DFT results

Rb2LiAsF6 (#225), uniaxially strained by -3.6% along [001], zero transverse strain / PBEsol (remark: doubtful) / hole eff. mass (directional harmonic avg.): 2.247 mₑ
Hg3CdS4 (P-43m) / AM05 / V/N: 25.8 Å³ per atom
Bi8Te3 (bismuth telluride) (#166) / SevenNet-0+D3(BJ) (machine-learned potential) / G_VRH: 13.72 GPa / isotropic Young's modulus in the Voigt–Reuss–Hill (VRH) scheme: 37.17 GPa / single-crystal elastic constant C11: 66.65 GPa / single-crystal elastic constant C12: 27.95 GPa / single-crystal elastic constant C13: 38.28 GPa / single-crystal elastic constant C33: 44.92 GPa
Ag2NiSn (P3m1) / PBEsol / heat of formation: 0.13 eV atom⁻¹
ordered Hf0.25Zr0.75P (#187), ordered P-6m2 structure with 20% unlike-atom pairs / r2SCAN / heat of formation: -1.53 eV atom⁻¹
HfTiNbPb (P4mm) / PET-MAD-S 1.6 (machine-learned potential) / V/N: 20.1 Å³ per atom
HfCr3Al2C2 (hafnium chromium aluminum carbide) (#156) / r2SCAN / density: 7.010 g/cm³ / mean nearest-neighbour distance: 2.173 Å / unit-cell parameter a: 2.940 Å / unit cell dimension c: 13.05 Å / average distance from the Hf site to its 3 nearest neighbors: 2.221 Å
NaLaTi2O6 (sodium lanthanum titanium oxide) (#123) / MACE-MPA-0 (machine-learned potential) (remark: without LO-TO splitting) / maximum zone-center phonon frequency (no LO-TO splitting): 781 cm⁻¹
montroydite (HgO) (Pnma), -2.4% biaxial strain in the (010) plane / rev-vdW-DF2 / strain-induced change in total energy: 7.870 meV/atom / average in-plane stress (tensile positive): -3.254 GPa
IrSbP (#14), +1.6% biaxial strain in (001), no Poisson relaxation / HSE06 / mean nearest-neighbour distance: 2.433 Å / min. Ir–1NN distance: 2.365 Å / largest Ir–ligand distance in the first coordination shell: 2.840 Å
W3Mo3Ni2 (P4mm), +3% shear strain between [001] and [110] / LDA / average DOS within approximately ±0.2 eV of the Fermi level: 0.820 states/eV per atom
K4CdCl6 (R-3c), +3% biaxial strain in the (0001) plane / PBEsol / V/N: 29.2 Å³ per atom; vs observed: unstrained K4CdCl6 (R-3c): volume 28.41 Å³/atom (diffraction)